Computed values

TiIr₃Si₃Ge (Pm) / DFT-PBE / D_calc 10.60 g/cm³ / mean nearest-neighbour distance 2.441 Å / a 5.526 Å / unit-cell parameter b 3.556 Å / c lattice constant 6.228 Å / lattice angle β of the conventional cell 90.36 deg
NbP (I41md), -2% uniaxial strain along [110] / WC (remark: without LO-TO splitting) / highest phonon wavenumber at q = 0 (without LO–TO splitting) 395 cm^-1; vs observed: unstrained NbP (non-centrosymmetric body-centred tetragonal (NbAs type), I41md): highest zone-centre phonon = 389.2 cm⁻¹ (single crystal, 300 K, polarized micro-Raman)
titanium (Ti) (Im3̄m) / rSCAN / mean atomic volume 17 Å3/atom; vs observed: volume = 17.68 Å³/atom (298 K, diffraction)
yttrium scandate (YScO₃) (P3m1) / DFT-HSE06 / calculated min. direct gap 5.586 eV
ordered Sn₀.₅Ge₀.₅Se (Pmc2₁) / DFT (LDA) / hole effective mass m_h* harmonically averaged over directions 0.300 m0
ferberite (FeWO4) (P2/c), spins ferromagnetic / DFT-HSE06 / largest single-site spin moment (m_max) 3.681 Bohr magnetons; vs observed: FeWO4 (P2/c): ordered moment = 4.75 μB (for Fe, 30 K, neutron powder diffraction)
GdGa₃O₆ (R3) / DFT-PBE / largest single-site spin moment (m_max) 6.763 Bohr magnetons
rhombohedral KAsF6 (R-3), +3% uniaxial strain along [11-20] / DFT-PBE / c lattice constant 7.376 Å / D_calc 3.030 g/cm³ / mean nearest-neighbour distance 1.914 Å / distance from fluorine to the closest atom in its first coordination shell 1.776 Å / longest F bond length in the first coordination shell 1.777 Å / average transverse strain -0.794 %; vs observed: unstrained KAsF6 (R-3): c = 7.32 Å (single crystal, single-crystal XRD)
KSbSe₂ (P2/c) / PET-MAD-S 1.6 (machine-learned potential) / ΔH_f -0.8 eV atom⁻¹
AuGa₃ (Pm3̄n), P = 5 GPa / vdW-DF-cx (remark: doubtful) / DOS within ~0.2 eV of E_F 0.399 states/eV per atom
Ni₂NBr (P4̄m2) / DFT (LDA) / DOS within ~0.2 eV of E_F 0.695 states/eV per atom
ordered In₀.₅Ga₀.₅N (P3m1) / GFN1-xTB (tight binding) (remark: without LO-TO splitting) / highest phonon wavenumber at q = 0 (without LO–TO splitting) 466 cm^-1
AsPN₂Cl₄ (Cm), +3% axial strain in the [010] direction / PBE+D3(BJ) / CBM effective mass 3.27 m0
InGaAl2P4 (P-4m2) / DFT-PBE / bulk modulus 75 GPa
ordered Ga₀.₅Al₀.₅N (P3m1), P = 0.5 GPa / DFT-PBE / a 3.171 Å / c lattice constant 5.142 Å / D_calc 4.626 g/cm³ / mean nearest-neighbour distance 1.921 Å / N-site bond length averaged over the 4 nearest neighbours 1.938 Å
PdTaNbSe6, sheet / DFT-PBE / mean nearest-neighbour distance 2.547 Å / out-of-plane distance between the outermost atoms 3.922 Å / a 3.399 Å / unit-cell parameter b 19.07 Å / Se-site bond length averaged over the 3 nearest neighbours 2.612 Å